Computed values

Compound; Space group; System; Functional; Theoretical smallest valence-to-conduction band gap at the same k-point [eV]; measured
cubic boron nitride; -; -0.5% biaxial strain in the (001) plane; DFT (PBEsol); 8.795; BN (hexagonal (layered), P63/mmc): smallest direct gap 6.42 eV (film, 300 K, photocurrent excitation spectroscopy)
BaS3 (barium trisulfide); P-42_1m, tetragonal; -; GW (G0W0@PBE); 2.596; BaS3 (P-421m): optical gap 2.6 eV (give or take 0.1, at room temperature, from a Tauc plot of transmittance, on a polycrystalline film)